Simulation summary

1. Ge₃As₂ (space group C2/m): DFT (r2SCAN) density 4.58 g/cm³, energy above competing phases 17 meV/atom, cohesive energy 3.51 eV/atom
2. SrV₂O₆ (strontium vanadium oxide) (space group I4/mmm): r2SCAN+rVV10 formation energy -2.65 eV per atom
3. melilite-type Ba₂MgSi₂O₇: DFT (r2SCAN) volume 15.2 Å³ per atom
4. Sr₃SnRuO₇ (strontium tin ruthenium oxide) (space group I4mm): DFT (r2SCAN) (remark: the magnetic order is undecided) largest atomic moment 1.16 μB, magnetisation 0.15 T, size of the spin polarisation at Fermi level 93 %, lead of parallel spins over the best other order 0.0 meV per magnetic atom
5. Ir₂VGa intermetallic (space group I4/mmm): DFT (r2SCAN) formation energy -0.55 eV per atom
6. ZrPb₃ intermetallic (space group Pm3̄m), spin-restricted: DFT (r2SCAN) density 10.97 g/cm³, states at Fermi level 0.918 per eV per atom
7. TlAu(NO2)2 (space group P-1): DFT (r2SCAN) formation energy -0.29 eV per atom
8. corundum-type Ti₂O₃ (space group R3̄c): DFT-PBE density 4.54 g/cm³, energy above competing phases -22 meV/atom, cohesive energy 6.87 eV/atom, states at Fermi level 0.41 per eV per atom; vs experiment: density = 4.6 g/cm³ (hexagonal, theoretical density), cohesive energy = 6.666 eV per atom
9. Fe2SiP (space group Pmn21), no spin: DFT (r2SCAN) formation energy -0.28 eV per atom
10. Si₃B₂O₆(BO₃)₂ (space group C2): DFT-PBE calculated band gap 6.19 eV
11. YNb₄Fe₈ intermetallic (space group P6/mmm): DFT (r2SCAN) magnetic moment 0.00 μB per atom
12. Sc₃Co intermetallic (space group C2/m): DFT-PBEsol formation energy -0.21 eV per atom
13. KAl₉O₁₄ (potassium aluminum oxide) (space group P2₁/c): DFT (r2SCAN) formation energy -3.22 eV per atom
14. BaCoSiO₄ (space group Cc), element: O: r2SCAN+U mean binding energy of O in the voids -0.73 eV per atom, swelling on filling with O -3.2 %, O atoms taken up per formula unit 1
15. Na₂Cd₃Pb intermetallic (space group P6₃/mmc): DFT (r2SCAN) density 6.26 g/cm³, energy above competing phases 29 meV/atom, cohesive energy 1.51 eV/atom, states at Fermi level 0.33 per eV per atom
16. IrCu₃H₆ (iridium copper hydride) (space group P3̄1c): DFT (r2SCAN) magnetic moment 0.00 μB per atom
17. PbHSI (space group C2/m): hybrid DFT (HSE06) calculated band gap 2.62 eV
18. pyrolusite (MnO₂): DFT (r2SCAN) largest atomic moment 2.39 μB, magnetisation 0.00 T, lead of parallel spins over the best other order -59 meV per magnetic atom; vs experiment: ordered moment = 2.34 μB (for Mn)
19. Ta₂Fe₃Si (tantalum iron silicide) (space group P6₃/mmc): DFT (r2SCAN) density 11.71 g/cm³, cohesive energy 6.14 eV/atom, states at Fermi level 0.978 per eV per atom
20. Li₄SmTl₃ intermetallic (space group Ima2): DFT (r2SCAN) (remark: 4f moments left out) magnetic moment 0.00 μB per atom
21. Li₂MnSn intermetallic (space group Fm3̄m): DFT-PBE largest atomic moment 4.00 μB, magnetisation 0.00 T, size of the spin polarisation at Fermi level 0.0 %, lead of parallel spins over the best other order -4 meV per magnetic atom
22. Sc₆Be₁₆Si₇ (scandium beryllium silicide) (space group P6̄): DFT (r2SCAN) volume 12.7 Å³ per atom
23. K₂CuF₅ (potassium copper fluoride) (space group P4/mmm), element: F, temperature: 600, vacancies: 2: PET-OMat, by classical dynamics activation energy of F's diffusion with 2% of its sites empty, in dynamics under a universal potential 0.47 eV
24. K₂MnAuF₈ (potassium manganese gold fluoride) (space group C2/m): HSE06+D3 volume 15.7 Å³ per atom